First-principles data

trigonal Au-Cu-In compound Au2CuIn3 (P-3m1) / SevenNet-l3i5 (machine-learned potential) / E_f -0.2 eV per atom
orthorhombic OP2Si2 (Cmc2_1) / DFT (PBEsol) / reciprocal of the direction-averaged inverse hole effective mass 0.689 m_0
Ca2CdZn2O5 (R3m) / MACE-MPA-0 (machine-learned potential) / volume per atom 16 Å3/atom
monoclinic ordered In0.5Ga0.5P0.625As0.375 (Cm), Cm order with 58% unlike pairs / DFT (PBE) / calculated VBM–CBM gap 0.2 eV
trigonal ordered W0.75Mo0.25Se1.5Te0.5 (P3m1), +0.75% biaxial strain in the (0001) plane / PBE+D3(BJ) / reciprocal of the direction-averaged inverse hole effective mass 0.898 m_0 / E_strained − E_unstrained 1.433 meV/atom / direction-averaged in-plane stress σ_ip (positive for tension) 1.532 GPa
monoclinic O2Si (C2) / r2SCAN meta-GGA / volume per atom 17 Å3/atom [measured: O2Si (P3121): volume = 12.58 Å³/atom (diffraction)]
hexagonal ordered W0.5Mo0.5SSe (P-6m2), +2% biaxial strain in the (0001) plane / GFN1-xTB (tight binding) (remark: doubtful: it relaxed to a cell whose proportions differ from the given one's by over 8%) / volume per atom 19 Å3/atom
orthorhombic HfZrVN3 (hafnium zirconium vanadium nitride) (Imm2) / DFT (PBEsol) / electronic DOS in a window of about ±0.2 eV centered on the Fermi energy 0.397 states/eV per atom